In experiments on AlN (2H, P63mc) at ambient pressure, the static permittivity is 8.5. DFT (r2SCAN) gives wurtzite AlN [P63mc] (at 3 GPa) a static dielectric constant of 8.1.

DFT (PBE) gives tetragonal Ba2 Ca1 Mo1 O6 [I4/m] a static dielectric constant of 34.2.

Measurements on MgTe (β, wurtzite, P63mc) find a static permittivity of 6.1. revPBE gives NiAs-type MgTe [P63/mmc] a static dielectric constant of 21.9.

When ScN (Fm-3m) is measured, the static permittivity is 29.5 (film, spectroscopic ellipsometry). DFT (PBEsol) predicts that h-ScN (-3% [0001] uniaxial strain) (remark: doubtful) has a static dielectric constant of 22.5.

DFT (PBEsol) gives glaserite K₃NaS₂O₈ (at 2.5 gigapascals) a static dielectric constant of 7.1.

DFT (PBEsol) predicts that hexagonal H3 O3 Y1 [P6₃] has a static dielectric constant of 16.6.

DFT (PBE) gives antifluorite K2Se [Fm-3m] a static dielectric constant of 6.2.

DFT (PBEsol) predicts that rhombohedral Al1 Ga1 O3 [R32] (under biaxial strain of +0.5% in the (0001) plane) has a static dielectric constant of 13.0.

DFT (PBE) gives orthorhombic In1 N3 Sc2 [Immm] (at 4 gigapascals) a static dielectric constant of 43.9.

Experimentally, AlAs (F-43m) has a static permittivity of 10.06 (300 K, derived from the measured refractive index). DFT (PBE) gives WZ AlAs a static dielectric constant of 11.5.

DFT (PBE) predicts that cubic Mg4 N4 Ti1 [P4̄3m] (in the unit cell of Mg₄ZrN₄) has a static dielectric constant of 20.8.

DFT (PBEsol) predicts that Li2H6SeSO10 [P1] has a static dielectric constant of 6.2.